Computed values

- Fe<sub>4</sub>Co<sub>2</sub>PdNi [P4mm], [110] axis strained uniaxially by +2%: GGA-PBEsol average DOS within approximately ±0.2 eV of the Fermi level 0.981 states/eV per atom, spin polarization ratio near the Fermi energy -70.24 %, max. atomic spin moment m<sub>s</sub> 2.838 μB
- LaAlP2O6 [R-3m]: GW (G₀W₀@HSE06) calculated bandgap energy 5.13 eV
- CsKUBr<sub>6</sub> [F-43m]: GGA-PBEsol max. atomic spin moment m<sub>s</sub> 2.083 μB
- C4H5N3O5 [P-1], at 2 GPa: r²SCAN+D3(BJ) first-shell H bond distance (max.) 1.074 Å, relative volume variation -8.559 %
- As<sub>2</sub>NbTe<sub>3</sub> [P-3m1]: r²SCAN+rVV10 calculated bandgap energy 0.00 eV
- C<sub>6</sub>H<sub>5</sub>FN<sub>2</sub> [P-1]: rVV10 volume 10.0 Å³ per atom
- RbKNaP [P6<sub>3</sub>mc]: DFT-LDA volume 29.4 Å³ per atom
- BaSbAsO<sub>6</sub> [P-31m]: HSE calculated smallest direct gap 4.670 eV
- SrSc<sub>2</sub>HfO<sub>6</sub> [R-3]: MACE-MPA-0+D3(BJ) (machine-learned potential) (remark: without LO-TO splitting) top zone-centre optical mode 698 cm^-1
- Cr3Rh13 [Amm2]: SevenNet-l3i5 (machine-learned potential) volume 13.8 Å³ per atom
- KYS<sub>2</sub> [P6<sub>3</sub>/mmc]: TASK calculated bandgap energy 3.67 eV [observed: KYS2 (R-3m): optical gap 4.01 eV (at room temperature, from photoluminescence excitation spectra, on an Eu-doped single crystal)]
- CuAlOSe [P4/nmm], at 1 GPa: M11-L calculated bandgap energy 0.41 eV